Calculated properties

| Formula | Symmetry | System | experimental value | Theory | Remark | Result |
|---|---|---|---|---|---|---|
| MgTiZn (0 0 1) surface | P4/nmm | 10.3 Å film | - | HSE06 | - | electronic density of states near the Fermi level (within about 0.2 eV) 0.351 states/eV per atom |
| S8TaV2W | P-6m2 | nitrogen substitutional on sulfur (site 4 of 4), 1 in 24 | - | rVV10 | - | electronic density of states near the Fermi level (within about 0.4 eV) 0.425 states/eV per atom; spin polarization P close to the Fermi level -20.66 %; total spin moment per cell 5.676 μ_B; highest spin magnetic moment among all atomic sites 0.856 μ_B |
| SnSi5N8 | Pm | - | - | GW (G₀W₀@r2SCAN) | - | computed width of the largest electronic gap close to E_F 5.027 eV; computed occupied-unoccupied gap 5.027 eV |
| CaLa2N4Th (1 0 0) surface | I4/mmm | 10.2 Å film | - | HSE06 | - | E_vac − E_VBM 3.16 eV |
| AsS4Sc | P-1 | - | - | PET-OMAD-S+D3(BJ) (machine-learned potential) | - | formation enthalpy -0.88 eV/atom |
| Be2Cd2SSe4Zn | Cm | - | - | r2SCAN | - | electron effective mass m* 0.19 m₀ |
| MoNb4 (1 1 0) surface | I4/m | 5.1 Å film | - | PBEsol | - | electronic density of states near the Fermi level (within about 0.2 eV) 1.256 states/eV per atom |
| Zn5S2SeTe2 | R3m | neutral Zn vacancy (next to 3 S and 1 Se), 40-atom cell, from the pure elements | - | r2SCAN+SOC | doubtful: it includes the strain energy of another functional's geometry | E_form 3.20 eV |
| HfTi4NbN6 | P3m1 | Sn substituting for Ti (site 1 of 4), 1 in 16 | - | PBEsol | - | a-axis lattice constant 3.044 angstrom; c-axis length 14.95 angstrom; avg. dopant–NN distance (6 neighbors) 2.154 angstrom; relative change in volume per atom 1.402 % |
| BaCd2Ge2Li2 (10-11) surface | R-3m | 11.7 Å film | - | HSE06 | doubtful: this k-mesh is coarse for a metal | vacuum work function 3.34 eV |
| RbLi2BiCl6 | R-3 | (11-20) surface, 13.1 Å film | - | EV93 | doubtful: the cells may differ in a second way, such as a distortion that only some of them made, so their differences needn't come from the stated change | E_vac − E_VBM 6.58 eV |
| AlAuS2 | P2/c | - | - | PBEsol | - | v_t (polycrystal) 2.366 km/s; θ_D from elastic constants 298.4 K |
| CaGeIr2Si | P4/nmm | neutral calcium vacancy, 30-atom cell | - | r2SCAN | - | mean outward NN displacement Δr around the defect -0.019 angstrom; largest host-atom relaxation distance 0.048 angstrom |
| TlSe-type GaInSe2 | I4/mcm | neutral gallium vacancy, 32-atom cell | - | r2SCAN | - | mean outward NN displacement Δr around the defect 0.123 angstrom; largest host-atom relaxation distance 0.195 angstrom |
| Ag5MgSr | - | (100)-oriented film, about 7 Å thick, with Li for the outermost Ag | - | BLYP | - | computed band-gap energy 0.00 eV |
| La3Sb (3 1 1) surface | Pm-3m | 8.9 Å film | - | PBEsol | - | specific surface energy 0.97 J m⁻² |
| O4SnSr2 | P42/ncm | platinum substitutional on tin, 1 in 4 | undoped O4SnSr2 (Cmce): optical gap 4.6 eV (roughly, at an unstated temperature, by optical absorption) | r2SCAN0 | - | computed width of the largest electronic gap close to E_F 3.938 eV; computed occupied-unoccupied gap 3.938 eV |
| BaFeP2Rh | I-4m2 | neutral rhodium antisite on the iron site, 25-atom cell, from the pure elements | - | vdW-DF-cx | doubtful: it includes the strain energy of another functional's geometry | E_form -0.59 eV |
| SSb6Se3Te5 | P1 | neutral interstitial tellurium, 30-atom cell | - | r2SCAN+rVV10 | - | computed width of the largest electronic gap close to E_F 0.422 eV; computed occupied-unoccupied gap 0.422 eV |
| rock-salt InP | Fm-3m | - | - | r2SCAN-L | - | electronic density of states near the Fermi level (within about 0.4 eV) 0.484 states/eV per atom |
| AgAu2Mn | I-4m2 | - | - | HSE06 | - | computed band-gap energy 0.00 eV |
| AuY | Cmcm | - | - | PBEsol | - | electronic density of states near the Fermi level (within about 0.2 eV) 0.699 states/eV per atom; average band velocity magnitude at E_F 3.797 10⁵ m/s |
| InS3SbSe | P1 | - | - | PBEsol | - | volume 27.6 Å^3/atom |
| lisiguangite (BiCuPtS3) | - | (0 0 1)-oriented surface, 18.7 Å film | - | HISS | - | computed band-gap energy 1.89 eV |
| Pd8SnAs2 | P-1 | (100) surface, 13.4 Å film | - | PBEsol | - | vacuum work function 4.85 eV |
| Sc3Si2Zn4 | P-62m | - | - | PBEsol+SOC | - | electronic density of states near the Fermi level (within about 0.4 eV) 0.363 states/eV per atom |
| CaP2Pt7Sb2 | I4/mmm | neutral antimony vacancy, 24-atom cell | - | HSE03 | doubtful: the average over energy may be far from the value at the Fermi level itself, and can even change the other way | electronic density of states near the Fermi level (within about 0.4 eV) 0.315 states/eV per atom |
| CaMgS2 (0 0 1) surface | Cmcm | 10.9 Å film | - | SG4 | - | E_vac − E_CBM 1.93 eV |
| Pb6S2SeTe3 | C2 | neutral sulfur vacancy (site 2 of 2), 36-atom cell | - | HSE06 | - | mean outward NN displacement Δr around the defect -0.037 angstrom; largest host-atom relaxation distance 0.181 angstrom |
| BiTeU (1 0 0) surface | P4/nmm | 6.5 Å film | - | vdW-DF2 | - | vacuum work function 4.46 eV |
| Ir2Mn3Se8 | C2/m | - | - | r2SCAN | not the ground state | average distance d_avg from Ir to the 6 nearest atoms 2.504 angstrom |
| CuDy2Ga | P4/mmm | - | - | LDA | not the ground state | net magnetization 2.34 μB per atom |